First-principles data

orthorhombic MgSiN2 in Pna21, Se substituting for N (site 2 of 2), 3.12% Se | HSE06 | lattice parameter a: 5.334 angstrom | cell parameter along the b axis: 6.491 angstrom | c: 5.024 angstrom | change in cell volume per atom: 2.856 %
HfVS2Se2 in Pm, sheet, 2 layers | HISS (remark: doubtful) | work function Φ: 6.89 eV
PtNi₃Nb₄ in Fmm2 | r2SCAN | mean separation ⟨d⟩ between nickel and its 12 closest neighbors: 2.739 angstrom
Mo₂ZnMgN₄ in P3̄m1, O_N (next to 3 Mg and 3 Mo), 1/16 substitution | r²SCAN+rVV10 | substitutional energy: -1.06 eV
NaAuI3 in C2/m | PET-MAD-S 1.6+D3(BJ) (machine-learned potential) | K0: 16 GPa
Nb₅Ge in Cmmm, (010) slab, t_film = 6.8 Å | r2SCAN | work function Φ: 4.97 eV
calcium titanate-type magnesium aluminate, Ni_Al, 1/20 substitution | r²SCAN+rVV10 (remark: doubtful) | calculated widest band gap in the vicinity of the Fermi level: 3.199 eV
W₁₄TaZr in Cmmm, neutral V_W (site 2 of 6), 32-atom simulation cell | HSE06 | density of states within about 0.4 eV of the Fermi energy: 0.408 states/eV per atom
CuCo in P4/nmm, (100) slab, t_film = 3.6 Å | MACE-MPA-0 (machine-learned potential) | surface energy γ: 1.84 J/m2
AlTi₄C₂S in P6̄m2, (112̄0) slab, t_film = 6.2 Å | PBEsol | surface energy γ: 2.56 J/m2
AlFe₅Si₄ in P4/mmm | LDA (remark: doubtful: it includes the strain energy of another functional's geometry) | enthalpy of formation: -0.66 eV atom⁻¹
Ag₂ZnSnS₄ (silver zinc tin sulfide) in I4̄, Pb_Sn, 1/4 substitution | ωB97X | calculated HOMO-LUMO gap: 5.500 eV
Nb8Fe in Fmmm, (010) surface, 9.7 Å film | LDA | work function Φ: 4.22 eV
Fe3CoNi in P4mm, (110) surface, 3.5 Å film | vdW-DF-C09 | density of states within about 0.2 eV of the Fermi energy: 1.182 states/eV per atom | largest local magnetic moment (spin contribution): 2.927 Bohr magnetons
VCo3 in Pm-3m | r2SCAN | density of states within about 0.4 eV of the Fermi energy: 0.792 states/eV per atom
PtS in P42/mmc, Ca substituting for Pt, 1 in 16 | mBEEF | calculated widest band gap in the vicinity of the Fermi level: 0.660 eV | calculated HOMO-LUMO gap: 0.660 eV; vs measured: undoped PtS (P42/mmc): optical gap 0.8 eV (300 K, direct)
PtGeTe in P2₁3, neutral Geᵢ, 24-atom simulation cell, with respect to the elemental phases | r2SCAN | formation enthalpy: 3.52 eV
NiFe₂B₂ in Immm | r2SCAN | density of states within about 0.4 eV of the Fermi energy: 0.430 states/eV per atom | spin polarization near the Fermi level: -36.14 % | largest local magnetic moment (spin contribution): 2.294 Bohr magnetons
Ga₂PdRhLa in P4/nmm | r2SCAN | enthalpy of formation: -0.90 eV atom⁻¹
SnP2O6F2 in P-3 | SevenNet-l3i5+D3(BJ) (machine-learned potential) | enthalpy of formation: -2.23 eV atom⁻¹
Al₂In₃Sb₅ in Cm, neutral Al_In (site 1 of 2), 30-atom simulation cell | GW (G₀W₀@r²SCAN) | calculated widest band gap in the vicinity of the Fermi level: 1.172 eV | calculated HOMO-LUMO gap: 1.172 eV
Ba₂MnWO₆ (barium manganese tungstate) in I4/mmm | PBE0 (remark: not the ground state) | calculated HOMO-LUMO gap: 2.654 eV | largest local magnetic moment (spin contribution): 4.352 Bohr magnetons; vs measured: Ba2MnWO6 (cubic double perovskite, Fm-3m): ordered moment 4.5 μB (for Mn, 2 K, neutron powder diffraction)
Zr2Se3Te, neutral Se vacancy (site 3 of 3) in a sheet, 24-atom cell, from the pure elements | PBEsol | formation enthalpy: 2.50 eV
Au2Cu3 in R-3m, (0001) surface, 7.1 Å film | HSE06 (remark: doubtful) | density of states within about 0.2 eV of the Fermi energy: 0.155 states/eV per atom